Computed values

HSE predicts that the HfPbO3(010) surface (P2_1/m, No. 11) (10.3-Å-thick slab) has a calculated smallest direct gap of 3.766 eV. Measurements on bulk HfPbO3 (perovskite, Pbam) find a band gap of 3.4 eV (optical measurement). WC predicts that BiMg2KRbSb (Imm2, No. 44) (remark: doubtful) has a hole mass (harmonic mean over directions) of 0.460 m_e. HSE gives K_Sr in Ca4Sr4Ba (I4/mmm, No. 139) (site fraction 1/12) a substitution energy of 0.46 eV. r²SCAN predicts that SrSi2 (R-3m, No. 166) has a density of states within about 0.4 eV of the Fermi level of 0.153 states/eV per atom. vdW-DF-cx gives a neutral Hf vacancy in ScHfN (P3m1) (27-atom cell) a density of states within about 0.4 eV of the Fermi level of 0.752 states/eV per atom. r²SCAN predicts that the ordered Ge0.8Si0.2(101) surface (I4_1/amd, No. 141) (hydrogen-terminated film, 11.8 Å thick) has an ionization potential of 4.49 eV. r2SCAN+rVV10 predicts that Ni9Nb5Ti (Cm, No. 8) has a calculated band gap of 0.00 eV. GGA-PBEsol gives the Al2IrTi(100) surface (I-4m2, No. 119) (5.8-Å-thick slab) a surface energy of 2.04 J/m². LDA gives P_N (site 3 of 5) in AlGa5N5As (Cm, No. 8) (site fraction 1/15) (remark: doubtful: it includes the strain energy of another functional's geometry) a substitution energy of 2.40 eV. r²SCAN predicts that In2Au (I4/mcm, No. 140) has a lattice constant a of 6.847 Å, a lattice constant c of 5.680 Å, a density of 10.64 g/cm³, a mean distance to the nearest neighbour of 2.918 Å and a mean distance from Au to its 10 nearest neighbours of 2.933 Å. Experimentally, In2Au (Fm-3m) has a density of 10.3 g/cm³. AM05 gives H_i^{0} in Rb2P3 (Fmmm, No. 69) (supercell size: 30 atoms) a net spin moment of the cell of 1 μB and a largest spin moment on one atom of 0.095 μB. GGA-PBEsol gives vanadium incorporated on the Nb sublattice in Nb3Te4 (P6_3/m, No. 176) (site fraction 1/12) a density of states within about 0.4 eV of the Fermi level of 0.452 states/eV per atom. r2SCAN+rVV10 gives W3TaS2Se6 (Pmm2, No. 25) a lattice constant a of 3.309 Å, a lattice constant b of 12.85 Å and a lattice constant c of 5.734 Å. optPBE-vdW gives Ni2FeMn (P4/mmm, No. 123) a density of states within about 0.4 eV of the Fermi level of 1.055 states/eV per atom and a largest spin moment on one atom of 2.768 μB. HSE gives a thin (001)-oriented layer of Pd2Ta (~12 Å thick, outermost Pd replaced by Ag) a work function of 4.48 eV. PET-OMat-S (machine-learned potential) predicts that Se substituting for Cl in N5S5Cl (C2/c) (1 in 4) (remark: doubtful: it includes the strain energy of another functional's geometry) has a substitution energy of 2.11 eV.